Simulation summary

monoclinic TiSnS₂Se₂ (Cm), atomically thin sheet, 2 monolayers
functional: r²SCAN+rVV10
density of states N(E) averaged over approximately EF ± 0.2 eV: 0.186 states/eV per atom

orthorhombic Cd₃SeS₂ (Imm2), (100)-oriented surface, 10.4 Å thin film
functional: r2SCAN
IP: 6.12 eV

stannite-type Cu₂FeGeS₄, Al substitutional on Ge, on 1 of 4 sublattice sites
functional: LDA
remark: not the ground state
density of states N(E) averaged over approximately EF ± 0.4 eV: 0.417 states/eV per atom
spin polarization around the Fermi energy: -38.33 %
total magnetization of the cell: 16.09 μ_B
max. atomic spin moment ms: 3.082 μ_B

Au (gold), (001)-oriented surface, 10.2 Å thin film
functional: revPBE
remark: doubtful: it includes the strain energy of another functional's geometry
surface energy γ: 0.60 J/m²
measured: Au (Fm-3m): mean surface energy 1.39 J/m² (at melting point)

orthorhombic KMnO₂ (Pnma), neutral O vacancy (5-fold site), simulation box of 32 atoms
functional: vdW-DF-cx
total magnetization of the cell: 0.000 μ_B
max. atomic spin moment ms: 3.393 μ_B

zinc blende aluminum nitride, (110)-oriented surface, 13.9 Å thin film
functional: PBEsol
computed minimum vertical band gap: 2.707 eV
measured: AlN (F-43m): smallest direct gap 5.93 eV (film, spectroscopic ellipsometry)

Cu3Au-type MnPt₃, (111)-oriented surface, 9.1 Å thin film
functional: r2SCAN
computed electronic band gap: 0.00 eV

monoclinic Na₂Sb₂Te₃Se (Pm)
functional: MACE-MPA-0+D3(BJ) (machine-learned potential)
K0: 34 GPa

trigonal Sn₃SeTe₂ (P3̄m1), As substitutional on Se, on 1 of 4 sublattice sites
functional: rev-vdW-DF2
computed HOMO-LUMO gap: 0.000 eV

monoclinic ordered Sc₀.₅In₀.₅N (Cm)
functional: PBEsol
average bond length from In to its 6 closest atoms: 2.304 Å

trigonal SnSi₂Ge₃ (P3m1), Fe substitutional on Sn, on 1 of 4 sublattice sites
functional: LDA
remark: doubtful: it includes the strain energy of another functional's geometry
substitutional energy: 1.15 eV

monoclinic NiCu₄ (C2/m), (001)-oriented surface, 5.4 Å thin film
functional: MEAM (force field)
surface energy γ: 1.42 J/m²

trigonal ordered Mg₀.₅Zn₀.₅O (P3m1), (112̄0)-oriented surface, 8.2 Å thin film
functional: PBEsol
surface energy γ: 1.25 J/m²

monoclinic In₅AlN₆ (Cm), Hg substitutional on In (site 4 of 5), on 1 of 15 sublattice sites
functional: revTPSS
remark: doubtful: the moment doesn't fit the electron count, so bands are partly filled on this k-mesh
computed HOMO-LUMO gap: 0.000 eV

TiSi, (010) film, about 12 Å thick, with Ta for the outermost Ti
functional: PBEsol
density of states N(E) averaged over approximately EF ± 0.2 eV: 0.659 states/eV per atom

4H-zinc sulphide, (112̄0)-oriented surface, 5.7 Å thin film
functional: LDA
remark: doubtful: it includes the strain energy of another functional's geometry
surface energy γ: 0.67 J/m²